When As2 Ga5 In3 P6 (R3m) is calculated with DFT-PBEsol (remark: doubtful: the gap is so narrow that the bands may be inverted), the reciprocal of the direction-averaged inverse hole effective mass is 0.174 mₑ.

When Be3 Mg1 Se4 (P4̄3m) (-3% biaxial strain in the (001) plane) is calculated with GFN1-xTB (tight binding), the V/N is 18.0 A^3/atom.

We ran DFT-HSE06 on Ag1 Cu1 Sn6 (R3̄) and found that its ΔEf is 0.15 eV per atom.

We ran HSE06+D3 on As1 C1 F5 N2 O1 Se2 (P2₁/c) and found that its computed smallest valence-to-conduction band gap at the same k-point is 3.318 eV.

We ran DFT-r2SCAN on Co1 Hf1 Os1 Zr1 (F4̄3m) and found that its elastic-constant Debye temperature TD is 336.7 K.

When tetragonal CHN (I4mm) (at 0.5 GPa) is calculated with rVV10 (remark: without LO-TO splitting), the highest-frequency Γ mode without LO–TO splitting is 3104 1/cm.

We ran DFT-PBEsol on Li4In2Al2Se3S5 (P1) (+0.5% biaxial strain in the (100) plane) and found that its longest center-to-vertex distance in the Al coordination polyhedron is 2.401 Å and its out-of-plane strain normal to (100) is -0.319 %.

We ran DFT-HSE06 on orthorhombic antiperovskite Ca₃SiO (Pnma) and found that its V/N is 20.9 A^3/atom. In experiments on Ca3SiO (Pnma), the volume is 20.98 Å³/atom (diffraction).

We ran EAM (force field) on Co1 Pt4 (I4/mmm) (+0.8% biaxial strain in the (001) plane) and found that its strain energy Es is 1.228 meV atom⁻¹ and its avg. in-plane stress (+ = tension) is 1.711 GPa.

We ran DFT (LDA) on discandium carbide (P3̄m1) and found that its density of electronic states g(E) within roughly 0.2 eV on either side of the Fermi level is 0.936 states/eV per atom and its mean Fermi velocity ⟨vF⟩ is 2.085 10⁵ m/s.

We ran DFT-r2SCAN on Ge1 Hg1 Pb2 Te4 (Cmmm) and found that its V/N is 31.5 A^3/atom.

We ran DFT-HSE06 on Hf1 K2 Li2 Te4 (C2/m) (remark: doubtful) and found that its reciprocal of the direction-averaged inverse hole effective mass is 0.411 mₑ.

When Co1 Ga2 Mg1 Rh4 (P4/mmm) (+1.2% shear strain between [001] and [110]) is calculated with DFT-HSE06, the computed band-gap energy is 0.00 eV.

When hexagonal diamond silicon (-1.2% biaxial strain in the (11-20) plane) is calculated with DFT-r2SCAN, the length of lattice vector a is 3.803 Å, the c is 6.266 Å, the crystallographic density Dx is 2.356 g/cc, the nearest-neighbor distance averaged over all atoms is 2.333 Å, the shortest Si nearest-neighbour distance is 2.333 Å and the longest center-to-vertex distance in the Si coordination polyhedron is 2.349 Å. Experimentally, Si (Fd-3m) has a density of 2328 kg/m³ (300 K, n-type). Experimentally, unstrained Si (δ, hP4, P63/mmc) has a = 3.8, c = 6.28 Å (metastable, decompressed from β-Si).

When Cr11Si5 (Pm-3m) is calculated with MACE-MPA-0 (machine-learned potential), the ΔEf is -0.16 eV per atom.

When Al5 Co6 Ta1 (Cmmm) is calculated with PET-OMat-S (machine-learned potential), the bulk modulus B0 is 177 GPa.

We ran DFT-HSE06 on Ti3Sn (Pm-3m) (+1.12% shear strain between [110] and [001]) and found that its computed band-gap energy is 0.00 eV.

When RuCo3CuAl3 (P4mm) is calculated with DFT-PBEsol, the magnetization M is 0.40 Bohr magnetons per atom.

We ran DFT-PBEsol on Li1 Nb1 Pt1 Zn1 (F4̄3m) and found that its bulk modulus B0 is 164 GPa.

When PbZnSeTe (P2/m) (on the lattice of PbCdSeTe) is calculated with DFT-HSE06, the computed band-gap energy is 0.00 eV.

When S1 Se7 Sn3 Ti1 (Pm) (-2.4% biaxial strain in the (001) plane) is calculated with MGGAC, the density of electronic states g(E) within roughly 0.4 eV on either side of the Fermi level is 0.184 states/eV per atom.

When Al1 O2 S1 Y1 (P4mm) is calculated with SevenNet-l3i5 (machine-learned potential) (remark: without LO-TO splitting), the highest-frequency Γ mode without LO–TO splitting is 605 1/cm.

When Co1 Zn1 (Pmmn) is calculated with DFT-PBEsol (remark: doubtful), the bulk modulus B0 is 152 GPa.

We ran DFT-PBEsol on Ir1 Mn1 Pd1 Ti1 (P4₂/mmc) and found that its bulk modulus B0 is 180 GPa.

We ran DFT-HSE06 on Ba1 Ca4 Se2 Te3 (Cm) (+2.4% biaxial strain in the (010) plane, other dimensions held) and found that its nearest-neighbor distance averaged over all atoms is 3.125 Å, its shortest Se nearest-neighbour distance is 3.017 Å and its longest center-to-vertex distance in the Se coordination polyhedron is 3.355 Å.

We ran HSE12s on Au3 Pt4 (R3) and found that its density of electronic states g(E) within roughly 0.2 eV on either side of the Fermi level is 0.445 states/eV per atom.

When Bi1 Gd2 O2 (I4/mmm) (+2% biaxial strain in the (001) plane) is calculated with rev-vdW-DF2+U, the computed band-gap energy is 0.00 eV.

When bismuth selenochloride (P2₁/m) is calculated with rev-vdW-DF2, the V/N is 29.9 A^3/atom.

When Ba1 O6 P1 Rh1 (P3̄1c) is calculated with MS0 (remark: doubtful: it includes the strain energy of another functional's geometry), the ΔEf is -1.90 eV per atom.

When AgCd2AlSe4 (Cm) is calculated with mTASK (remark: doubtful), the reciprocal of the direction-averaged inverse hole effective mass is 0.714 mₑ.

When Ag1 In1 Sn1 (F4̄3m) is calculated with DFT (LDA), the bulk modulus B0 is 73 GPa.

We ran DFT-r2SCAN on aluminum vanadate (I4₁/amd) (on the lattice of ScVO4) and found that its strong-absorption onset (α = 10 μm⁻¹) is 3.255 eV, its spectral reflectance at 589 nm is 17.88 %, its optical constant n at 589 nm is 2.465, its 589 nm extinction coefficient is 0.000, its optical constant n at 193 nm is 1.958 and its 193 nm extinction coefficient is 1.227.